{"formula": "Ag4 Cl7 Li1", "sg": "Cm, no. 8", "xc": "r2SCAN", "plasma frequency [eV]": 1.69, "rms Fermi velocity [×10⁵ m/s]": 2.10, "resistivity times mean free path [×10⁻¹⁶ Ω m²]": 41.2, "lowest plasma frequency [eV]": 0.26, "highest plasma frequency [eV]": 2.86, "resistivity times mean free path along best axis [×10⁻¹⁶ Ω m²]": 15.1}
{"formula": "Co7 Fe2 Ni1", "sg": "C2/m, no. 12", "xc": "r2SCAN", "plasma frequency [eV]": 6.55, "rms Fermi velocity [×10⁵ m/s]": 4.71, "resistivity times mean free path [×10⁻¹⁶ Ω m²]": 8.07, "lowest plasma frequency [eV]": 6.14, "highest plasma frequency [eV]": 7.12, "resistivity times mean free path along best axis [×10⁻¹⁶ Ω m²]": 5.90}
{"formula": "LaPdAgAl2", "sg": "P4/nmm", "xc": "r2SCAN", "plasma frequency [eV]": 4.42, "rms Fermi velocity [×10⁵ m/s]": 4.96, "resistivity times mean free path [×10⁻¹⁶ Ω m²]": 13.4, "lowest plasma frequency [eV]": 3.31, "highest plasma frequency [eV]": 4.88, "resistivity times mean free path along best axis [×10⁻¹⁶ Ω m²]": 10.8}
{"formula": "Na2 Se4 Sn1 Zr1", "sg": "P2/m, no. 10", "xc": "r2SCAN+rVV10", "plasma frequency [eV]": 0.72, "rms Fermi velocity [×10⁵ m/s]": 2.40, "resistivity times mean free path [×10⁻¹⁶ Ω m²]": 251, "lowest plasma frequency [eV]": 0.33, "highest plasma frequency [eV]": 0.86, "resistivity times mean free path along best axis [×10⁻¹⁶ Ω m²]": 162}
{"formula": "Au1 Ca1 Ga1", "sg": "Pnma, no. 62", "xc": "r2SCAN", "plasma frequency [eV]": 4.03, "rms Fermi velocity [×10⁵ m/s]": 5.63, "resistivity times mean free path [×10⁻¹⁶ Ω m²]": 19.0, "lowest plasma frequency [eV]": 3.20, "highest plasma frequency [eV]": 4.55, "resistivity times mean free path along best axis [×10⁻¹⁶ Ω m²]": 16.2}
{"formula": "Rh", "sg": "P6₃/mmc, no. 194", "xc": "r2SCAN", "plasma frequency [eV]": 8.26, "rms Fermi velocity [×10⁵ m/s]": 5.18, "resistivity times mean free path [×10⁻¹⁶ Ω m²]": 4.03, "lowest plasma frequency [eV]": 8.21, "highest plasma frequency [eV]": 8.28, "resistivity times mean free path along best axis [×10⁻¹⁶ Ω m²]": 3.72, "expt.": "Rh (Fm-3m): plasma energy 4.16 eV (from infrared Drude fit, optical), product of resistivity and mean free path 4.5 10⁻¹⁶ Ω m² (film, by Fuchs' model, Fuchs-Sondheimer fit of resistivity against thickness)"}
{"formula": "La2RhZn4Ga3", "sg": "P-4m2", "xc": "r2SCAN", "plasma frequency [eV]": 4.01, "rms Fermi velocity [×10⁵ m/s]": 5.28, "resistivity times mean free path [×10⁻¹⁶ Ω m²]": 17.5, "lowest plasma frequency [eV]": 3.44, "highest plasma frequency [eV]": 4.26, "resistivity times mean free path along best axis [×10⁻¹⁶ Ω m²]": 15.9}
{"formula": "Ag3 Ba2 Ga1", "sg": "Imm2, no. 44", "xc": "r2SCAN", "plasma frequency [eV]": 3.12, "rms Fermi velocity [×10⁵ m/s]": 4.07, "resistivity times mean free path [×10⁻¹⁶ Ω m²]": 24.9, "lowest plasma frequency [eV]": 2.23, "highest plasma frequency [eV]": 3.99, "resistivity times mean free path along best axis [×10⁻¹⁶ Ω m²]": 18.8}
{"formula": "Pd3 Pt2 Sr1", "sg": "P6/mmm, no. 191", "xc": "r2SCAN", "plasma frequency [eV]": 4.74, "rms Fermi velocity [×10⁵ m/s]": 4.44, "resistivity times mean free path [×10⁻¹⁶ Ω m²]": 10.4, "lowest plasma frequency [eV]": 3.86, "highest plasma frequency [eV]": 6.14, "resistivity times mean free path along best axis [×10⁻¹⁶ Ω m²]": 6.47}
{"formula": "La1 Pd1 Sn2", "sg": "P2₁/m, no. 11", "xc": "r2SCAN", "plasma frequency [eV]": 3.95, "rms Fermi velocity [×10⁵ m/s]": 6.15, "resistivity times mean free path [×10⁻¹⁶ Ω m²]": 20.8, "lowest plasma frequency [eV]": 2.90, "highest plasma frequency [eV]": 4.43, "resistivity times mean free path along best axis [×10⁻¹⁶ Ω m²]": 17.2}
{"formula": "Hf1 Ir2 Mn1", "sg": "Pmmm, no. 47", "xc": "r2SCAN", "plasma frequency [eV]": 3.91, "rms Fermi velocity [×10⁵ m/s]": 5.88, "resistivity times mean free path [×10⁻¹⁶ Ω m²]": 20.5, "lowest plasma frequency [eV]": 3.34, "highest plasma frequency [eV]": 4.43, "resistivity times mean free path along best axis [×10⁻¹⁶ Ω m²]": 15.3}
{"formula": "Ag4Al7", "sg": "C2/m", "xc": "r2SCAN", "plasma frequency [eV]": 6.65, "rms Fermi velocity [×10⁵ m/s]": 9.58, "resistivity times mean free path [×10⁻¹⁶ Ω m²]": 11.6, "lowest plasma frequency [eV]": 6.21, "highest plasma frequency [eV]": 7.08, "resistivity times mean free path along best axis [×10⁻¹⁶ Ω m²]": 10.1}
{"formula": "Al12 Cr1 Ni1", "sg": "Amm2, no. 38", "xc": "r2SCAN", "plasma frequency [eV]": 2.55, "rms Fermi velocity [×10⁵ m/s]": 3.53, "resistivity times mean free path [×10⁻¹⁶ Ω m²]": 30.9, "lowest plasma frequency [eV]": 1.67, "highest plasma frequency [eV]": 3.53, "resistivity times mean free path along best axis [×10⁻¹⁶ Ω m²]": 17.6}
{"formula": "Co3 Ge1", "sg": "P6₃/mmc, no. 194", "xc": "r2SCAN", "plasma frequency [eV]": 4.89, "rms Fermi velocity [×10⁵ m/s]": 3.50, "resistivity times mean free path [×10⁻¹⁶ Ω m²]": 10.6, "lowest plasma frequency [eV]": 4.42, "highest plasma frequency [eV]": 5.71, "resistivity times mean free path along best axis [×10⁻¹⁶ Ω m²]": 8.29}
{"formula": "In1 Ni2 Sn4 Y4", "sg": "C2/m, no. 12", "xc": "r2SCAN", "plasma frequency [eV]": 2.47, "rms Fermi velocity [×10⁵ m/s]": 3.67, "resistivity times mean free path [×10⁻¹⁶ Ω m²]": 31.7, "lowest plasma frequency [eV]": 1.95, "highest plasma frequency [eV]": 2.77, "resistivity times mean free path along best axis [×10⁻¹⁶ Ω m²]": 27.4}
{"formula": "Ir1 Si3 Tb1", "sg": "I4mm, no. 107", "xc": "r2SCAN", "plasma frequency [eV]": 4.16, "rms Fermi velocity [×10⁵ m/s]": 6.70, "resistivity times mean free path [×10⁻¹⁶ Ω m²]": 20.0, "lowest plasma frequency [eV]": 4.11, "highest plasma frequency [eV]": 4.19, "resistivity times mean free path along best axis [×10⁻¹⁶ Ω m²]": 18.8}